hafnium vanadium nitride HfV<sub>2</sub>N (space group P4/nmm), on the lattice of TiV2N
functional: GGA-PBEsol
DOS near E<sub>F</sub> (about ±0.2 eV): 0.904 states/eV per atom

AsP (space group P-3m1), at 4 GPa
functional: rVV10
DOS near E<sub>F</sub> (about ±0.2 eV): 0.165 states/eV per atom
average electron speed at the Fermi level: 7.830 10⁵ m/s

Cu<sub>2</sub>Au<sub>2</sub>Ag intermetallic (space group C2/c), -0.75% biaxial strain in the (001) plane
functional: GGA-PBEsol
DOS near E<sub>F</sub> (about ±0.2 eV): 0.268 states/eV per atom
elastic strain energy: 1.111 meV/atom
mean biaxial stress (tension positive): -1.665 GPa

Ti2MoRu (space group Fm-3m)
functional: AM05
DOS near E<sub>F</sub> (about ±0.2 eV): 0.944 states/eV per atom
average electron speed at the Fermi level: 4.851 10⁵ m/s

zirconium arsenide Zr<sub>2</sub>As (space group P4/nmm)
functional: mBEEF
DOS near E<sub>F</sub> (about ±0.2 eV): 0.560 states/eV per atom

Zr<sub>2</sub>MoAu intermetallic (space group Fm-3m), +3% biaxial strain in the (001) plane, other dimensions held
functional: HISS
DOS near E<sub>F</sub> (about ±0.2 eV): 0.763 states/eV per atom
average electron speed at the Fermi level: 3.903 10⁵ m/s
elastic strain energy: 36.07 meV/atom
mean biaxial stress (tension positive): 9.511 GPa

TaWS<sub>3</sub>Te (space group P3m1), +3% uniaxial strain along [1-100]
functional: r2SCAN+D3(BJ)
DOS near E<sub>F</sub> (about ±0.2 eV): 0.430 states/eV per atom
elastic strain energy: 10.49 meV/atom
uniaxial stress (tension positive): 5.368 GPa

titanium gallium nitride Ti<sub>2</sub>GaN (space group R3m)
functional: MS2
DOS near E<sub>F</sub> (about ±0.2 eV): 0.442 states/eV per atom
average electron speed at the Fermi level: 3.598 10⁵ m/s

In3B2P2Sb3 (space group R3m)
functional: optB88-vdW
DOS near E<sub>F</sub> (about ±0.2 eV): 0.197 states/eV per atom

Sr2CuO4 (space group I4/mmm)
functional: optB86b-vdW
DOS near E<sub>F</sub> (about ±0.2 eV): 0.654 states/eV per atom

Ir<sub>2</sub>RhAl<sub>3</sub> intermetallic (space group Cmmm), -2% biaxial strain in the (001) plane
functional: SCAN+rVV10
remark: doubtful: the average over energy may be far from the value at the Fermi level itself, and can even change the other way
DOS near E<sub>F</sub> (about ±0.2 eV): 0.254 states/eV per atom

L10 iron platinum (space group P4/mmm)
functional: HISS
DOS near E<sub>F</sub> (about ±0.2 eV): 0.289 states/eV per atom
near-E<sub>F</sub> spin polarization: -38.56 %
maximum local spin moment: 3.534 Bohr magnetons
experiment: ordered moment 2.8 μB (for Fe, by neutron diffraction, on a bulk sample)